vdW-DF3-opt2 gives L10 IrNb ((100) biaxial strain, ε = -2.4%) a volume of 15 Å3/atom. In experiments on unstrained IrNb (P4/mmm), the volume is 15.65 Å³/atom (diffraction).
GGA-PBEsol predicts that PdCo4 (I4/mmm, tetragonal) ((100) biaxial strain, ε = +0.75%) has a volume of 11 Å3/atom.
r²SCAN predicts that InAu3Ni (I4mm, tetragonal) (at a pressure of 5 GPa) has a volume of 16 Å3/atom.
r²SCAN gives SnLi4SiS6 (P1, triclinic) (+3% uniaxial strain parallel to [100]) a volume of 21 Å3/atom.
vdW-DF2 gives Zn4As (Pm-3m, cubic) a volume of 33 Å3/atom.
GGA-PBEsol predicts that GaCo4 (I4/m, tetragonal) ((001) biaxial strain, ε = -3.6%) has a volume of 11 Å3/atom.
LDA gives SiCl3 (R-3, rhombohedral) a volume of 25 Å3/atom.
rev-vdW-DF2 predicts that MoLi2S4 (I-42m, tetragonal) has a volume of 24 Å3/atom.
r²SCAN predicts that In6CuSb2 (P-62m, hexagonal) (P-62m site ordering, fraction of unlike pairs = 42%) has a volume of 26 Å3/atom.
r²SCAN predicts that Ge5Si2 (R3m, rhombohedral) (at a pressure of 3 GPa) has a volume of 21 Å3/atom.
r²SCAN predicts that Mg4IrNiIn2 (P-6m2) has a volume of 19 Å3/atom.
r²SCAN predicts that PbMgS2 (R-3m) (at 1.5 GPa) has a volume of 22 Å3/atom.
GGA-PBEsol gives In3Al2As2Sb3 (Cm) a volume of 30 Å3/atom.
SevenNet-0+D3(BJ) (machine-learned potential) gives ZrSi3S8 (P2/m, monoclinic) a volume of 20 Å3/atom.
MACE-MPA-0 (machine-learned potential) gives Ga4InAlCu2La2 (Pmm2, orthorhombic) ((100) biaxial strain, ε = +0.75%) a volume of 21 Å3/atom.
r²SCAN gives Hf3Zr3GaBi2 (P-62m) (+4.5% biaxial strain in the (11-20) plane) a volume of 24 Å3/atom.
HSE06 predicts that Sr4Te3 (R-3m, rhombohedral) (-1.6% uniaxial strain parallel to [1-100]) has a volume of 41 Å3/atom.
GGA-PBEsol predicts that KBe4As2P (C2/m) (remark: doubtful: it relaxed to a cell whose proportions differ from the given one's by over 8%) has a volume of 16 Å3/atom.
GGA-PBEsol gives Al3Pd4La (C2/m, monoclinic) (remark: doubtful: it relaxed to a cell whose proportions differ from the given one's by over 8%) a volume of 17 Å3/atom.
r²SCAN gives Cu2Ta2C (R-3m, rhombohedral) a volume of 14 Å3/atom.
GGA-PBEsol gives Sn2IrNiSr (P4/nmm, tetragonal) a volume of 21 Å3/atom.
r²SCAN gives AlGaZn2 (Pmma, orthorhombic) a volume of 15 Å3/atom.
GGA-PBEsol predicts that W3Ta5N6 (C2/m, monoclinic) has a volume of 11 Å3/atom.
PET-OMat-S (machine-learned potential) predicts that AlAgIrNb (P4_2/mmc, tetragonal) has a volume of 16 Å3/atom.